DFT results

SSi2Te3 (#8) by GW (G0W0@r2SCAN) -> calculated band gap 1.88 eV
HfV5 (P-3m1) by AM05 -> volume 14.3 Å³ per atom
Al6Co3NiTi2 (#107), at 6 GPa by PBEsol -> density of states within about 0.4 eV of the Fermi level 0.609 states/eV per atom
Ag2GeSTe2 (#36) by LDA (remark: without LO-TO splitting) -> top optical phonon 312 cm⁻¹
Au6LiPd (#139) by TM -> density of states within about 0.2 eV of the Fermi level 0.336 states/eV per atom
Cu2Rb2SSe (#38) by HISS+SOC -> calculated band gap 3.03 eV
Ge4HfNi4Ti2Zr (#6), +3.38% shear strain between [010] and [001] by HSE06 (remark: without LO-TO splitting) -> top optical phonon 298 cm⁻¹
S3SeZn4 (#115) by PBEsol (remark: without LO-TO splitting) -> top optical phonon 326 cm⁻¹
molybdenum dinitride (MoN2) (#194), +0.8% uniaxial strain along [1-100] by HLE17 -> calculated band gap 1.04 eV
AlGa5P3Sb3 (#156) by PBEsol -> volume 24.2 Å³ per atom
Cd2HgS4Zn (#160), +3% uniaxial strain along [1-100] by HSE06 -> calculated smallest direct gap 1.493 eV, energy relative to the unstrained cell 3.855 meV/atom, uniaxial stress, positive in tension 1.741 GPa
AlAsPY (#160) by r2SCAN+D3(BJ)-ATM -> calculated band gap 1.49 eV
Ag2BaRh (#160) by r2SCAN -> energy of formation -0.10 eV per atom
Ba2Ag2SnAs (P-6m2) by r2SCAN -> resistivity from phonons at 300 K (in the basal plane) 34.75 μΩ cm, resistivity from phonons at 300 K (along c) 4603 μΩ cm, electron-phonon coupling constant λ 0.430, electrons' mean free path at 300 K 10.27 nm
Mg4YSc3Ir2 (Amm2) by r2SCAN -> lattice constant a 4.496 Å, lattice constant b 4.503 Å, density 5.427 g/cm³, mean distance to the nearest neighbour 2.935 Å, shortest distance from Sc to its first shell of neighbours 2.742 Å, longest distance from Sc to its first shell of neighbours 2.802 Å
L10 PdPt (#123) by r2SCAN -> energy of formation -0.04 eV per atom
GaN3Sc2 (#47) by PBEsol -> volume 10.7 Å³ per atom
CaNi2Ti (#123) by MS-PBEl (remark: doubtful: it includes the strain energy of another functional's geometry) -> energy of formation -0.18 eV per atom
B6Mo2Y (#191) by OFR2 -> density of states within about 0.2 eV of the Fermi level 0.475 states/eV per atom
BiLi2Rb (#59) by r2SCAN -> calculated band gap 0.67 eV
V2MoO8 (Cmm2) by r2SCAN -> volume 13.1 Å³ per atom [experimental value: volume = 13.18 Å³/atom (diffraction)]
Pd2ScTi (#123) by LDA -> calculated band gap 0.00 eV
AgBaLaS3 (#63) by BLYP -> calculated band gap 1.94 eV
Al2GaInN4 (#111), at 10 GPa by PBEsol (remark: without LO-TO splitting) -> top optical phonon 708 cm⁻¹